First-principles data

[r2SCAN+U+rVV10] CrF2 (space group P21/c): magnetic moment = 1.33 μB per atom
[PBE] Li5Sb (space group P6/mmm): magnetic moment = 0.00 μB per atom
[r2SCAN+U] Ba7Mn2O9 (space group P-1): magnetic moment = 0.00 μB per atom
[r2SCAN+D4] AuCl (space group Cmcm): magnetic moment = 0.00 μB per atom
[PBE] KPb2 (space group I4/mcm): magnetic moment = 0.00 μB per atom
[r2SCAN] AgSiBO4 (space group I-4): magnetic moment = 0.00 μB per atom
[r2SCAN] MgNbAu2 (space group Fm-3m): magnetic moment = 0.00 μB per atom
[r2SCAN+rVV10] NaCa2SnH (space group P4/mmm): magnetic moment = 0.00 μB per atom
[r2SCAN] Sc3Rh5B2 (space group P4/mbm): magnetic moment = 0.00 μB per atom
[r2SCAN] NpCoSi (space group Pnma) (remark: the magnetic order is undecided): magnetic moment = 0.98 μB per atom
[r2SCAN+U] NaCrPO4 (space group P42/m): magnetic moment = 0.00 μB per atom
[LDA] Ti2Re4Fe7 (space group R-3m) (remark: the magnetic order is undecided): magnetic moment = 0.28 μB per atom
[r2SCAN] B2 MgAg (space group Pm-3m): magnetic moment = 0.00 μB per atom
[rev-vdW-DF2] Lu2O2Se (space group P-3m1): magnetic moment = 0.00 μB per atom
[r2SCAN+rVV10] orthorhombic BaBr2: magnetic moment = 0.00 μB per atom
[r2SCAN] BaCaAl (space group P63/mmc): magnetic moment = 0.00 μB per atom
[r2SCAN] Li2RuSbO6 (space group Pnn2): magnetic moment = 0.00 μB per atom
[r2SCAN+U] Li4CoFe3O8 (space group R-3m): magnetic moment = 0.00 μB per atom
[r2SCAN] CaZn2F6 (space group C2/m): magnetic moment = 0.00 μB per atom
[r2SCAN+U] dolomite-type SrSn(BO3)2: magnetic moment = 0.00 μB per atom
[r2SCAN+rVV10] HgSc2S4 (space group Fd-3m): magnetic moment = 0.00 μB per atom
[r2SCAN] ThRhPtSi (space group Cmcm): magnetic moment = 0.00 μB per atom
[r2SCAN+U] NiMnTeO6 (space group P-421m): magnetic moment = 0.56 μB per atom
[r2SCAN+rVV10] Ca2CoOsO6 (space group R-3): magnetic moment = 0.10 μB per atom; vs experiment: Ca2CoOsO6 (P21/c): saturation moment per atom 0.177 μB (powder, 5 K, SQUID hysteresis loop to 5 T)
[PBEsol] Cu2Al3AsSe4 (space group I-4m2): magnetic moment = 0.00 μB per atom
[PBEsol] AgAsO3 (space group P-1): magnetic moment = 0.00 μB per atom
[r2SCAN] Lu2MnPd2 (space group P4/mbm): magnetic moment = 0.00 μB per atom
[HSE06] KCu3S2 (space group P-3m1): magnetic moment = 0.00 μB per atom
[r2SCAN+U] Cs3NiO2(CO3) (space group P-1): magnetic moment = 0.00 μB per atom
[r2SCAN] CuTiS2 (space group P-3m1): magnetic moment = 0.20 μB per atom
[r2SCAN] Sr2AuGa3 (space group P-6m2): magnetic moment = 0.00 μB per atom
[r2SCAN] Hf6W2C7 (space group P-3m1): magnetic moment = 0.00 μB per atom